DFT results

At the r2SCAN+D3(BJ) level, AuS2Cl (C222_1, orthorhombic) ([100] axis strained uniaxially by +1%) shows a threshold energy for strong absorption (10 per micrometer) of 1.499 eV, a reflectivity at 589 nm of 46.51 %, a real refractive index (589 nm) of 3.474, an extinction coefficient at 589 nm of 2.442, a real refractive index (193 nm) of 1.992 and an extinction coefficient at 193 nm of 1.263. At the PET-OMat-S (machine-learned potential) level, Hf2CoIn intermetallic (P4/mmm, tetragonal) shows a ΔHf of -0.25 eV per atom. At the r2SCAN-L level, barium chromium selenide (BaCrSe3) (Pm-3m, cubic) (remark: not the ground state) shows a ΔHf of -1.12 eV per atom. At the PET-OMat-S (machine-learned potential) level, Au2SiSTe2 (I4mm, tetragonal) shows a lowest q = 0 optical phonon frequency ν_opt (minus sign if imaginary) of 29.12 cm^-1. According to HSE06+D3(BJ), CH4N2O (P2_12_12, orthorhombic) has a me* of 0.97 m_e. At the optB88-vdW level, WRe2S2Se2Te2 (P3m1) shows a computed band gap Eg of 0.00 eV. According to r²SCAN, LiMnAu2 (Fm-3m) (spins parallel) has a near-Fermi-level density of states (DOS, window half-width ≈ 0.4 eV) of 0.349 states/eV per atom, a spin polarisation of the electronic states near the Fermi level of -42.94 % and a largest local magnetic moment (spin contribution) of 4.085 μ_B. According to LDA, AgCu4NiBi2 intermetallic (Pm, monoclinic) (remark: doubtful: it includes the strain energy of another functional's geometry) has a ΔHf of 0.15 eV per atom. According to HSE06, TaCo3 intermetallic (P6_3/mmc, hexagonal) has a ΔHf of 0.27 eV per atom. According to mBEEF, Ag4Al3 (I4mm) (-1.2% biaxial strain in the (001) plane) (remark: doubtful) has a near-Fermi-level density of states (DOS, window half-width ≈ 0.2 eV) of 0.364 states/eV per atom. At the PBEsol level, Ni3Co7 intermetallic (C2/m, monoclinic) shows a near-Fermi-level density of states (DOS, window half-width ≈ 0.2 eV) of 1.060 states/eV per atom, a spin polarisation of the electronic states near the Fermi level of -70.37 % and a largest local magnetic moment (spin contribution) of 1.639 μ_B. At the SCAN0 level, palladium gallium fluoride (PdGa2F8) (C2/m, monoclinic) (external pressure of 4 GPa) shows a computed band gap Eg of 3.96 eV. At the GAM level, In2Si2O7 (Fd-3m) (+2% biaxial strain in the (001) plane) shows a volume per atom of 10.2 A^3/atom. Experiment gives unstrained In2Si2O7 (C2/m) a volume of 11.89 Å³/atom (300 K, diffraction). At the HSE12s level, Ti5Al intermetallic (P-62m, hexagonal) shows a computed band gap Eg of 0.00 eV. At the PBEsol level, SrGa2 (P6/mmm) (+1.5% uniaxial strain along [1-100]) shows a volume per atom of 25.2 A^3/atom. According to rMS-RPBEl, iron telluride (FeTe5) (Cmmm, orthorhombic) (remark: doubtful: it includes the strain energy of another functional's geometry) has a ΔHf of 0.05 eV per atom.